Computed values

rhombohedral SnSi$_4$ (R$\bar{3}$m, rhombohedral)
functional: TASK
calculated band gap: 0.5 eV

BaSr2Cd (I4/mmm), on the lattice of BaSr2Zn
functional: r2SCAN
lowest optical phonon at the zone centre (negative if imaginary): 42.67 cm⁻¹

orthorhombic Cd$_5$Cu (Pmmm, orthorhombic)
functional: PBEsol
remark: without LO-TO splitting
highest zone-center phonon: 150 cm-1

alpha-cristobalite GeO2 (P41212), -1.5% biaxial strain in the (100) plane, other dimensions held
functional: revM06
calculated band gap: 7.6 eV
measured: unstrained GeO2 (rutile, P42/mnm): band gap 4.68 eV (10 K, optical absorption)